DFT results

Task: estimate the G₀W₀@r2SCAN (with r2SCAN's spin-orbit coupling added) result for CaO6PbTi2 (space group Amm2).
Answer: calculated G0W0+SOC direct band gap 4.29 eV and calculated energy of the minimum direct gap above Eg in G₀W₀ with SO coupling 0.01 eV

Task: estimate the r2SCAN result for Al4Fe5 (space group I4/mmm).
Answer: K0 137 GPa

Q: What does r2SCAN give for HoMn2 (space group P63/mmc)?
A: The volume is 19.7 A^3/atom.
In the lab, HoMn2 (Fd-3m) shows a volume of 17.58 Å³/atom (diffraction).

Task: estimate the BSE on r2SCAN result for alpha-strontium metasilicate (space group C2/c).
Answer: O K-edge linear dichroism 2.417 Mb and BSE core-exciton binding energy of the first O K-edge peak 0.5 eV

Task: estimate the r2SCAN result for As2Pt2Sr (space group P2_1/c).
Answer: volume 20.0 A^3/atom

Q: What does r2SCAN give for the (210) surface of ordered W0.25Mo0.75 (space group Fm-3m)?
A: The E_surf is 3.51 J/m2.

Task: estimate the r2SCAN result for the (001) surface of Cd4Er (space group Imma).
Answer: vacuum work function 4.08 eV

Q: What does OFR2 give for L10 iron palladium (space group P4/mmm)?
A: The volume is 13.3 A^3/atom.